formula  space group  system  method  result  measured
Cu4Co8Sn3Si  R-3m  at 8 GPa  DFT (PBEsol)  spin polarization around the Fermi energy -2.70 %; maximum atom-resolved spin moment 0.141 Bohr magnetons  -
ZrMn6Ge6  P6/mmm, hexagonal  parallel magnetic moments  WC  atomic volume 13.9 Å^3/atom  ZrMn6Ge6 (P6/mmm): volume 14.27 Å³/atom (diffraction)
Rh4Co5Ni  P-6m2  +3% uniaxial strain along [11-20]  DFT (PBEsol)  average lateral strain -0.852 %  -
Ti2InN  P6_3/mmc, hexagonal  uniaxial [1-100] strain of -1.6%  r2SCAN meta-GGA  average lateral strain 0.379 %  -